Calculated properties

When Si substituting for Al in CuPt-ordered GaAlAs2 (R3m) (1 in 7) is calculated with r²SCAN, the unit-cell parameter a is 4.000 Å, the c-axis lattice parameter is 19.75 Å, the mean distance between the dopant and its 4 nearest neighbours is 2.398 Å and the atomic volume change ΔΩ/Ω0 is -0.032 %.
We ran r²SCAN on SrPd2As2 (P2/m) and found that its unit-cell parameter a is 4.292 Å, its lattice constant b is 4.294 Å and its c-axis lattice parameter is 5.494 Å.
We ran GGA-PBE on Ga substituting for Zn (site 3 of 5) in Zn5S4Se (Cm) (1 in 15) (remark: doubtful: the moment doesn't fit the electron count, so bands are partly filled on this k-mesh) and found that its total magnetic moment per cell is 0.875 μB and its max. atomic spin moment ms is 0.195 μB.
We ran DFT-LDA on the (010) surface of CoNiGe2 (Pmn21) (16.0 Å film) and found that its density of states within about 0.2 eV of the Fermi energy is 0.699 states/eV per atom.
We ran optB88-vdW on the (11-20) face of InGaPSb (R3m) (6.3 Å film) (remark: doubtful: it includes the strain energy of another functional's geometry) and found that its surface energy is 0.47 J/m^2.
We ran DFT-LDA on a Re-on-Nb substitution in WNbSi4 (C2/m) (1 in 6) (remark: doubtful: it includes the strain energy of another functional's geometry) and found that its substitution energy is 0.16 eV.
Experimentally, SnO (P4/nmm) has an electron affinity of 3.8 eV (printed film about 4 nm thick, UPS). When a 2D form of romarchite (stannous oxide) (2 layers) is calculated with PBE+D3, the conduction band minimum below the vacuum level is 3.37 eV.
We ran RPBE+D3 on an Al-on-Ge substitution (site 3 of 3) in Ge3Si3N8 (Pm) (16.7% Al) (remark: doubtful: the moment doesn't fit the electron count, so bands are partly filled on this k-mesh) and found that its total magnetic moment per cell is 0.709 μB and its max. atomic spin moment ms is 0.089 μB.
We ran PET-OMAD-S (machine-learned potential) on the (11-20) face of In3NPSb (P3m1) (6.1 Å film) and found that its surface energy is 0.42 J/m^2.
When PbSnSTe (R3m) is calculated with GGA-PBE, the unit-cell parameter a is 4.386 Å and the c-axis lattice parameter is 21.60 Å.
Experiment gives bulk CdCl2 (R-3m) a band gap of 6.4 eV (single crystal, near-normal-incidence reflectance). We ran HSE06@PBE on a 2D form of cadmium(II) chloride (R-3m) (3 layers) and found that its theoretical direct gap Eg,dir is 5.008 eV.
We ran r²SCAN on a neutral vacancy on the Ti sublattice (site 2 of 2) in Ti2HfCN2 (Imm2) (30-atom cell, from the pure elements) and found that its formation energy E_f is 4.28 eV.
When a S-on-C substitution in Hf2CO (R-3m) (25% S) is calculated with GGA-PBEsol, the unit-cell parameter a is 3.302 Å, the c-axis lattice parameter is 15.93 Å, the mean distance between the dopant and its 6 nearest neighbours is 2.433 Å and the atomic volume change ΔΩ/Ω0 is 4.714 %.
We ran GGA-PBE on NbCo2Al (P4/mmm) and found that its cell volume per atom is 12.8 Å³/atom.
We ran SCAN on a neutral Sb-on-Te antisite (next to 4 Bi and 2 Sb) in a sheet of BiSbTe3 (20-atom cell, from the pure elements) (remark: doubtful: it includes the strain energy of another functional's geometry) and found that its formation energy E_f is 1.19 eV.
We ran DFT-LDA on delta-titanium mononitride and found that its density of states within about 0.4 eV of the Fermi energy is 0.409 states/eV per atom.
When the (111) face of Cu3Ni (Pm-3m) (6.1 Å film) is calculated with GGA-PBE (remark: doubtful: it includes the strain energy of another functional's geometry), the surface energy is 1.81 J/m^2.
We ran DFT-LDA on a neutral Bi-on-Sb antisite defect (site 2 of 3) in BiSb3Te6 (Cm) (30-atom cell) and found that its density of states within about 0.4 eV of the Fermi energy is 0.172 states/eV per atom.
When a neutral Mo vacancy in 3R-MoS2 (R3m) (under -1% of biaxial strain in the (0001) plane, 36-atom cell) is calculated with rev-vdW-DF2, the mean radial shift ⟨Δr⟩ of the defect's first neighbours (negative if inward) is -0.012 Å and the maximum atomic displacement in the host lattice is 0.040 Å.
When the (100) face of TiVO4 (Pmn21) (7.3 Å film) is calculated with r²SCAN, the valence band maximum below the vacuum level is 4.46 eV.
When Al4P2S3 (P-6m2) is calculated with GGA-PBE, the cell volume per atom is 19.1 Å³/atom.
When a neutral Sc-on-Ni antisite in half-Heusler ScNiSb (F-43m) (24-atom cell) is calculated with BLYP (remark: doubtful), the total magnetic moment per cell is 0.340 μB and the max. atomic spin moment ms is 0.078 μB.
Measurements on bulk NaSbO3 (ilmenite, R-3) find a band gap of 3.6 eV. We ran GGA-PBEsol on the (100) face of orthorhombic perovskite sodium metaantimonate (8.2 Å film) and found that its theoretical direct gap Eg,dir is 1.059 eV.
When the (11-20) face of MoSiC2 (P3m1) (4.7 Å film) is calculated with GGA-PBE, the ⟨dNN⟩ is 1.870 Å, the geometric slab thickness excluding atomic radii is 3.294 Å and the shortest nearest-neighbor distance is 1.818 Å.